With r2SCAN+rVV10, we obtain for molybdenum dioxide (space group R3m) a volume of 11.2 Å³/atom. In the lab, MoO2 (P21/c) shows a volume of 10.83 Å³/atom (diffraction).
With r2SCAN, we obtain for K2BaBeI6 (space group Cmc21) a volume of 44.5 Å³/atom.
With HSE06, we obtain for CaLa2Al2O7 (space group I4/mmm) a volume of 11.8 Å³/atom.
With r2SCAN+rVV10, we obtain for Zn4Sb2Te3 (space group I41/amd) a volume of 28.8 Å³/atom.
With r2SCAN+U, we obtain for magnesium chromite (space group Fd-3m) a volume of 10.4 Å³/atom. Experiment gives it a volume of 10.33 Å³/atom (diffraction).
With r2SCAN+rVV10, we obtain for CuPt2O3 (space group Cccm) a volume of 12.0 Å³/atom.
Calculations on Cs2RbSbTe3 (space group Pnma) (spin-unpolarized) with r2SCAN+rVV10 yield a volume of 50.2 Å³/atom.
Calculations on Li3Mo2Ir6Ga (space group Immm) with rev-vdW-DF2 yield a volume of 13.5 Å³/atom.
Calculations on La2Cu2O5 (space group P-1) with r2SCAN+U yield a volume of 13.0 Å³/atom. As measured, La2Cu2O5 (Pbam) has a volume of 12.52 Å³/atom (296 K, diffraction).
With r2SCAN, we obtain for AlTa7N8 (space group Fm-3m) a volume of 10.4 Å³/atom.
With r2SCAN, we obtain for MgAlSiP3 (space group C222) a volume of 20.7 Å³/atom.
Calculations on ZnBe7O8 (space group P-42m) with r2SCAN yield a volume of 7.4 Å³/atom.